Computed values

MACE-MPA-0 (machine-learned potential) gives hexagonal ZrTaN<sub>2</sub> (P-6m2, no. 187) an elastic constant C<sub>44</sub> of 131.6 GPa, a Voigt-Reuss-Hill Poisson ratio ν<sub>VRH</sub> of 0.281, a polycrystalline longitudinal sound velocity of 6.713 km/s, a polycrystalline transverse sound velocity of 3.705 km/s and a Debye temperature (elastic) of 546.8 K.

DFT (LDA) predicts that cubic SnGe (F-43m, no. 216) (+1.5% (001) biaxial strain) has an average volume per atom of 27.7 Å³ per atom.

PBE+D3(BJ) gives trigonal PbHg<sub>2</sub>SnO<sub>5</sub> (P3m1, no. 156) a density of states N(E) averaged over approximately E<sub>F</sub> ± 0.2 eV of 0.188 states/eV per atom.

MACE-MPA-0 (machine-learned potential) predicts that cubic In<sub>3</sub>GaSb<sub>4</sub> (P-43m, no. 215) (remark: without LO-TO splitting) has a maximum zone-center phonon frequency (no LO-TO splitting) of 187 cm-1.

DFT (PBE) gives YGaAlN3 (P3m1) an average volume per atom of 11.0 Å³ per atom.

rigid-ion Morse (force field) predicts that ZrO2 (P42/nmc) (+1% uniaxial strain along [001]) (remark: doubtful) has an average volume per atom of 11.1 Å³ per atom. Experimentally, unstrained ZrO2 (P42/nmc) has a volume of 11.13 Å³/atom (diffraction).

DFT (PBEsol) gives monoclinic WTiO<sub>4</sub> (P2<sub>1</sub>/c, no. 14) a density of states N(E) averaged over approximately E<sub>F</sub> ± 0.4 eV of 0.527 states/eV per atom.

DFT (PBE) predicts that Nb4C3 (R-3m) has a density of states N(E) averaged over approximately E<sub>F</sub> ± 0.2 eV of 0.389 states/eV per atom.

DFT (PBE) predicts that cubic Mo<sub>6</sub>PtAl (Pm-3, no. 200) (remark: doubtful) has a density of states N(E) averaged over approximately E<sub>F</sub> ± 0.2 eV of 0.604 states/eV per atom.

DFT (PBEsol) gives cubic BaSnO3 (Pm-3m) an average volume per atom of 14.1 Å³ per atom. In experiments on it, the volume is 13.87 Å³/atom (diffraction).

DFT (PBEsol) predicts that trigonal TiSiC<sub>2</sub> (P3m1, no. 156) (+1% (0001) biaxial strain) has an average volume per atom of 11.7 Å³ per atom.

DFT (LDA) gives monoclinic Sb<sub>2</sub>SiWO<sub>8</sub> (Pm, no. 6) a m<sub>e</sub>* of 2.37 m0.

DFT (PBEsol) predicts that cubic perovskite LiTaO<sub>3</sub> has a ρ of 6.443 g/cm³, a mean nearest-neighbour distance of 2.129 angstrom, an a of 3.932 angstrom and a mean distance between the lithium site and the 12 closest atoms of 2.780 angstrom. Experimentally, LiTaO3 (R3c) has a density of 7450 kg/m³ (single crystal, trigonal 3m).

DFT (PBE) gives trigonal TaW<sub>2</sub>Mo<sub>2</sub>C<sub>5</sub> (P3m1, no. 156) (at a pressure of 4.5 GPa) a volume change of -1.253 %.

GFN1-xTB (tight binding) gives hexagonal MoZrSe<sub>4</sub> (P-6m2, no. 187) (-1% (0001) biaxial strain) (remark: doubtful: it relaxed to a cell whose proportions differ from the given one's by over 8%) an E<sub>strained</sub> − E<sub>unstrained</sub> of 2.029 meV atom⁻¹ and an average of the two in-plane principal stresses (tension taken as positive) of -1.531 GPa.

PBE+U predicts that hexagonal Eu<sub>4</sub>OBr<sub>6</sub> (P6<sub>3</sub>mc, no. 186) has a largest local magnetic moment (spin contribution) of 6.740 Bohr magnetons.